Computed values

[HSE06+D3] C17H22B10 [P-1]: volume = 9.2 Å³ per atom; vs measured: volume = 9.63 Å³/atom (293 K, diffraction)
[vdW-DF2] TiBr2I2 [Cmmm, orthorhombic], +3.6% shear deformation between [001] and [100] (remark: doubtful: the gap is so narrow that the bands may be inverted): hole effective mass (harmonic mean over directions) = 1.663 m_0
[PBEsol+DMFT] Mn2CoAl [F-43m], +0.75% biaxial strain in the (110) plane: calculated band-gap energy = 0.00 eV
[r2SCAN] RuAl5 [P4/mmm]: volume = 15.2 Å³ per atom
[HSE06] CuAg2FrS2 [C2/m, monoclinic]: density = 4.725 g/cm3, average nearest-neighbour interatomic distance = 2.507 Å, a = 9.847 Å, length of lattice vector b = 6.012 Å, lattice parameter c = 6.728 Å, lattice parameter β (conventional cell) = 91.72 deg
[HSEsol] NiRu5W2 [Amm2, orthorhombic], (001)-plane biaxial strain: +1%: calculated band-gap energy = 0.00 eV
[HSE06] Zn4S2SeTe [Pm, monoclinic], ε_biax = -2.4% in the (001) plane, all other strains zero: average nearest-neighbour interatomic distance = 2.365 Å, shortest Se nearest-neighbour distance = 2.392 Å, longest Se bond length in the first coordination shell = 2.451 Å
[GFN1-xTB (tight binding)] 8H-SiC, +3.6% shear deformation between [11-20] and [1-100]: strain energy per atom = 6.245 meV/atom, shear stress σs = 4.923 GPa
[vdW-DF3-opt1] In2Zr6N [P4/mmm, tetragonal] (remark: doubtful: it includes the strain energy of another functional's geometry): enthalpy of formation = -0.66 eV per atom
[PET-OMat-S (machine-learned potential)] FeAg2GeSe4 [Pmn21, orthorhombic] (remark: not the ground state; without LO-TO splitting): highest-frequency Γ mode without LO–TO splitting = 244 cm^-1
[PBEsol+DMFT] NiPt3MnFe [P4mm, tetragonal], pressurized to 2 GPa (remark: not the ground state): largest persistent d-electron local moment in the paramagnet = 3.877 Bohr magnetons, maximum equal-time d-shell moment = 3.991 Bohr magnetons
[HSE06] Sn4Ru [P3121, trigonal]: volume = 22.8 Å³ per atom